crystal	symmetry	system	lab value	functional	calculated smallest direct gap [eV]
α-cristobalite silica	P4<sub>1</sub>2<sub>1</sub>2, tetragonal	-	SiO2 (P42/mnm): optical gap = 8.75 eV (single crystal, 290 K, optical absorption threshold)	LDA	5.510
SnSe2	I-42d	on the lattice of GeSe2	unstrained SnSe2 (CdI2 type (C6), P-3m1): smallest direct gap = 1.62 eV (direct transition, optical absorption)	HSE06@PBE	1.872
MoS<sub>2</sub>Se<sub>2</sub>W	Pm, monoclinic	-	MoS2Se2W (alloy, P63/mmc): optical gap = 1.74 eV (nanostructure, UV-Vis absorbance)	PBE0	2.701
ordered Ga<sub>0.8</sub>Al<sub>0.2</sub>P	R3m, rhombohedral	shear strain of +6.75% between the [11-20] and [1-100] directions	-	HSE06	2.372
In<sub>2</sub>GaAl<sub>3</sub>P<sub>6</sub> (indium gallium aluminum phosphide)	P-4m2, tetragonal	(110) plane strained biaxially by -1%	-	HSE06@PBE	2.261
BiSbSe<sub>3</sub>	Cc, monoclinic	(100) plane strained biaxially by +2%	-	HSE06@PBE	1.563
ordered Sc<sub>0.5</sub>In<sub>0.5</sub>N	C2/m, monoclinic	(001) plane strained biaxially by +1%	-	HSE06	2.522
WO3	Cmcm	+2.4% biaxial strain in the (010) plane, other dimensions held	unstrained WO3 (P21/c): smallest direct gap = 3.5 eV (direct optical gap, photoelectrochemical)	HSE06@PBE	2.981
CaYAlO4	I4mm	-	-	PBE0@PBE	6.744
Sr<sub>2</sub>TiPbO<sub>6</sub> (strontium titanium lead oxide)	Fm-3m, cubic	-	-	LAK	2.178
Al<sub>3</sub>As<sub>2</sub>Sb	Imm2, orthorhombic	-	-	PBE	1.089
PbSSeSn	Pm, monoclinic	ε = -2.25% along [010], all other strain components zero	-	B3PW91	1.727
Br<sub>2</sub>N<sub>2</sub>Sr<sub>2</sub>Ti	I4/mmm, tetragonal	under 10 GPa pressure	-	HSE06	1.288
zirconia	P4<sub>2</sub>/nmc, tetragonal	ε = +1% along [001], all other strain components zero	ZrO2 (tetragonal, P42/nmc): smallest direct gap = 5.87 eV (film, nanostructure, 5 nm layers in Al2O3 nanolaminate, Al2O3 absorption subtracted, optical transmission and reflection)	GW (G₀W₀@LDA)	5.875
CdZn<sub>2</sub>O<sub>3</sub> (cadmium zinc oxide)	Imm2, orthorhombic	(001) biaxial strain, ε<sub>∥</sub> = +1.5%, ε<sub>⊥</sub> = 0	-	optB86b-vdW	0.159
In<sub>3</sub>Al<sub>2</sub>GaSe<sub>6</sub> (indium aluminum gallium selenide)	-	ultrathin sheet, biaxially strained in plane by +2.25%	-	GLLB-SC	2.921
rock-salt PbSe	Fm-3m	-	smallest direct gap = 0.29 eV (rocksalt, 300 K, direct)	GW (G₀W₀@PBE)	0.499
ordered Ge<sub>1.5</sub>Si<sub>1.5</sub>N<sub>4</sub>	P-6, hexagonal	-	-	MS2	3.353
SrPbY4O8	Amm2	on the lattice of SrPbLa4O8	-	HSE06	4.051
ordered Mg<sub>0.5</sub>Zn<sub>0.5</sub>O	P3m1, trigonal	(0001) plane strained biaxially by +2.4%	Mg0.5Zn0.5O (alloy, P63mc): band gap = 4.5 eV (film)	GW (G₀W₀@PBE)	3.326
BaPbO3	Imma	started as Imma	-	PBE	0.299
Bi<sub>2</sub>SeTe<sub>2</sub>	R3m, rhombohedral	-	Bi2SeTe2 (kawazulite, rhombohedral tetradymite-type, R-3m): band gap = 0.3 eV (single crystal, 295 K, infrared reflectance with Kramers-Kronig analysis)	HSE06@PBE	0.720
Pb<sub>3</sub>CdSe<sub>4</sub> (lead cadmium selenide)	C2/m, monoclinic	(100) plane strained biaxially by -1.5%	-	WC	0.667
yttrium chloride	P6<sub>3</sub>/m, hexagonal	uniaxial [0001] strain of -1.6%	-	HSE06@PBE	5.355
aluminum arsenate	I-4, tetragonal	uniaxial [001] strain of -1%	-	GW (G₀W₀@PBE)	7.709
ordered GaP<sub>0.5</sub>As<sub>0.5</sub>	Pmn2<sub>1</sub>, orthorhombic	(001) plane strained biaxially by +1%	GaP0.5As0.5 (alloy, F-43m): smallest direct gap = 2.04 eV (polycrystal, 1e+17 carriers per cm³, 300 K, electroreflectance)	HSE06@PBE	1.834
Ge<sub>2</sub>SeSn<sub>2</sub>Te<sub>3</sub>	Pm, monoclinic	(001) plane strained biaxially by +0.5%	-	PBE0@PBE	1.518
InAlN2	P3m1	-	Al0.5In0.5N (alloy, wurtzite, P63mc): optical gap = 2.56 eV (film, sputtered on sapphire, degenerate n-type 10^20-10^21 cm-3, Burstein-Moss shifted)	HSE06@PBE	2.045
AgAsO3	C2/c	+1.8% shear strain between [100] and [010]	-	PBE0@PBE	3.082
HfZrSi2S8	I-4m2	-	-	PBE0	3.524
2H-CuScO2	P63/mmc	-	CuScO2 (3-layer polytype, R-3m): optical gap = 3.88 eV (powder, UV-vis absorption spectra)	HSEsol	3.821
ordered Ta<sub>1.5</sub>Nb<sub>0.5</sub>O<sub>5</sub>	Pm, monoclinic	-	-	LDA	2.561